First-principles data

DFT-r2SCAN run on FeLiO6Sn2 (R3, #146) (remark: not the ground state; without LO-TO splitting) finished: highest zone-center phonon = 664 cm-1
DFT-PBEsol run on Al3GaN5Y (Imm2, #44), biaxially strained by +0.5% in the (100) plane (remark: without LO-TO splitting) finished: highest zone-center phonon = 766 cm-1
DFT-PBEsol run on GeSi5 (P3m1, #156), at a pressure of 1 GPa (remark: without LO-TO splitting) finished: highest zone-center phonon = 503 cm-1
DFT-r2SCAN run on Mg6SSe2Te3 (Pm, #6), biaxially strained by -1.2% in the (100) plane (remark: without LO-TO splitting) finished: highest zone-center phonon = 336 cm-1
DFT-r2SCAN run on CCu3In (Pm-3m, #221) (remark: doubtful; without LO-TO splitting) finished: highest zone-center phonon = 538 cm-1
DFT (LDA) run on ordered Hg0.25Zn0.75S0.5Se0.5 (Pmm2, #25) (remark: without LO-TO splitting) finished: highest zone-center phonon = 315 cm-1
vdW-DF2 run on Cu2Si (Immm) (remark: doubtful: it relaxed to a cell whose proportions differ from the given one's by over 8%; without LO-TO splitting) finished: highest zone-center phonon = 255 cm-1
DFT-PBEsol run on BaSr3Au4Sb4 (C2/m) (remark: without LO-TO splitting) finished: highest zone-center phonon = 167 cm-1
DFT-HSE06 run on Au3Se4V (P-43m, #215), biaxially strained by -0.75% in the (110) plane (remark: without LO-TO splitting) finished: highest zone-center phonon = 300 cm-1
SevenNet-0 (machine-learned potential) run on CoCuP4W2 (P-3m1, #164) (remark: without LO-TO splitting) finished: highest zone-center phonon = 369 cm-1
SevenNet-l3i5+D3(BJ) (machine-learned potential) run on SiSe2 (silicon diselenide) (Ibam, #72), at a pressure of 2 GPa (remark: without LO-TO splitting) finished: highest zone-center phonon = 507 cm-1 [expt.: SiSe2 (bulk chain structure of edge-sharing tetrahedra, Ibam) at ambient pressure: highest zone-centre phonon = 515 cm⁻¹ (Raman)]
PET-OMAD-S (machine-learned potential) run on ordered Sc0.75Ga0.25N (Cmmm, #65) (remark: without LO-TO splitting) finished: highest zone-center phonon = 673 cm-1
vdW-DF3-opt2 run on C2CuLi (P4/mmm, #123) (remark: without LO-TO splitting) finished: highest zone-center phonon = 1992 cm-1
rVV10 run on CrO2 (chromium dioxide) (R3m, #160) (remark: without LO-TO splitting) finished: highest zone-center phonon = 759 cm-1 [expt.: CrO2 (P42/mnm): highest zone-centre phonon = 682 cm⁻¹ (polarized Raman spectroscopy)]
DFT-PBEsol run on Sr2MgZn (P4/mmm) (remark: without LO-TO splitting) finished: highest zone-center phonon = 166 cm-1
MACE-MPA-0 (machine-learned potential) run on L12 Au3Ni (remark: without LO-TO splitting) finished: highest zone-center phonon = 151 cm-1
DFT-PBEsol run on BiCaCdK2Sb (I212121, #24) (remark: without LO-TO splitting) finished: highest zone-center phonon = 203 cm-1
r²SCAN+D3(BJ) run on 3R-NbSe2 (R3m), +1% biaxial strain in the (0001) plane (remark: without LO-TO splitting) finished: highest zone-center phonon = 279 cm-1
DFT-PBEsol run on ordered In0.5Ga0.5As0.25P0.5Sb0.25 (P2, #3), biaxially strained by +2% in the (100) plane, cell otherwise fixed (remark: without LO-TO splitting) finished: highest zone-center phonon = 292 cm-1
DFT-r2SCAN run on LaMg2O6Ta (P21/c, #14) (remark: without LO-TO splitting) finished: highest zone-center phonon = 790 cm-1
DFT-r2SCAN run on O2RbSc (P63/mmc, #194) (remark: without LO-TO splitting) finished: highest zone-center phonon = 601 cm-1
DFT-PBEsol run on ordered Cd0.25Hg0.75Te0.25Se0.75 (Cm, #8) (remark: without LO-TO splitting) finished: highest zone-center phonon = 181 cm-1
MACE-MPA-0 (machine-learned potential) run on AlNb4O16Sb3 (P1, #1) (remark: without LO-TO splitting) finished: highest zone-center phonon = 872 cm-1
DFT-HSE06 run on MgPt6Sn (P4/mmm) (remark: without LO-TO splitting) finished: highest zone-center phonon = 292 cm-1
DFT-PBEsol run on Ga2LaTi2 (I4/mmm, #139) (remark: without LO-TO splitting) finished: highest zone-center phonon = 233 cm-1
DFT-r2SCAN run on ordered Sn2.5Ge0.5C2 (Cm, #8) (remark: without LO-TO splitting) finished: highest zone-center phonon = 608 cm-1
DFT-r2SCAN run on CrMo3Ru2 (R-3m), -1.2% biaxial strain in the (11-20) plane (remark: without LO-TO splitting) finished: highest zone-center phonon = 396 cm-1
DFT-HSE06 run on BaSi2 (barium disilicide) (P6/mmm, #191), -1% uniaxial strain parallel to [11-20] (remark: without LO-TO splitting) finished: highest zone-center phonon = 449 cm-1 [expt.: BaSi2 (orthorhombic, Pnma): highest zone-centre phonon = 486 cm⁻¹ (film, Raman microscopy)]
HSEsol run on CdNiRhSc (F-43m, #216) (remark: without LO-TO splitting) finished: highest zone-center phonon = 230 cm-1
DFT-r2SCAN run on Ba3Lu4O9 (R3, #146), +1.5% uniaxial strain parallel to [1-100] (remark: without LO-TO splitting) finished: highest zone-center phonon = 679 cm-1
DFT-HSE06 run on HgF2 (mercury(II) fluoride) (Pnma, #62) (remark: without LO-TO splitting) finished: highest zone-center phonon = 380 cm-1
DFT-PBEsol run on CdZn5S6 (P-4m2) (remark: without LO-TO splitting) finished: highest zone-center phonon = 330 cm-1